Calculated properties

According to MGGAC, NbPd2 [Immm] has a theoretical energy band gap of 0.00 eV.
According to PBEsol, Bi2GeO5 [Cmc2_1] (biaxially strained by -1% in the (100) plane) has a V/N of 14.2 Å^3/atom. In experiments on unstrained Bi2GeO5 (Cmc21), the volume is 14.46 Å³/atom (diffraction).
According to B3PW91, TlMnF3 [Pm-3m] (uniaxial [001] strain of +2%) has a net spin moment of 0.00 μ_B/atom.
According to LDA, LiBSe2 [I-42d] (uniaxial [001] strain of -0.5%) has a photon energy at which the absorption coefficient reaches 10 μm⁻¹ of 3.711 eV, a reflectance (589 nm) of 23.23 %, a refractive index n (λ = 589 nm) of 2.861, an imaginary part of the refractive index at 589 nm of 0.000, a refractive index n (λ = 193 nm) of 2.274 and an imaginary part of the refractive index at 193 nm of 2.319.
According to PBE0, Ba2AlSiP [P21/m] has a theoretical energy band gap of 1.36 eV.
According to PET-OMAD-S (machine-learned potential), Pb3HgS3Se [R3m] (remark: without LO-TO splitting) has an ω_max(Γ) of 215 cm^-1.
According to PET-MAD-S 1.6 (machine-learned potential), WAlO4 [C2/m] has a V/N of 10.1 Å^3/atom.
At the LDA level, Ba2Sc2O5 [Pbam] shows a theoretical energy band gap of 2.67 eV.
At the mBEEF level, Mg2SeS [P-4m2] (uniaxial [100] strain of -1%) shows a V/N of 24.2 Å^3/atom.
According to PBEsol, BaTiTe3 [P3m1] (remark: without LO-TO splitting) has an ω_max(Γ) of 230 cm^-1.
According to revTPSS, ScZr4TiGe4 [P4/m] has a theoretical energy band gap of 0.00 eV.
At the PBEsol level, Ta2MoCo8Ni [P3m1] shows a D(E) averaged from about 0.4 eV below to about 0.4 eV above EF of 1.345 states/eV per atom, a spin polarisation in the vicinity of the Fermi level of -17.47 % and a highest spin magnetic moment among all atomic sites of 0.976 μ_B.
At the LDA level, Cr2Ir2Co2GaSi [P-4m2] shows an E_form of -0.21 eV atom⁻¹.
According to AM05, Ba3Sr3Zn2CdIn3 [Imm2] has a D(E) averaged from about 0.4 eV below to about 0.4 eV above EF of 0.711 states/eV per atom.
According to LDA, In2GaBP4 [I-42m] (in the unit cell of In2GaBAs4) has a theoretical direct gap Eg,dir of 0.195 eV.
According to SG4, Hf3CoBi [P21/m] has a V/N of 20.2 Å^3/atom.